First-principles data

DFT (PBE) gives cubic Pt (Fm-3m) a volume of 15.7 Å³/atom. In the lab, it shows a volume of 15.08 Å³/atom (diffraction).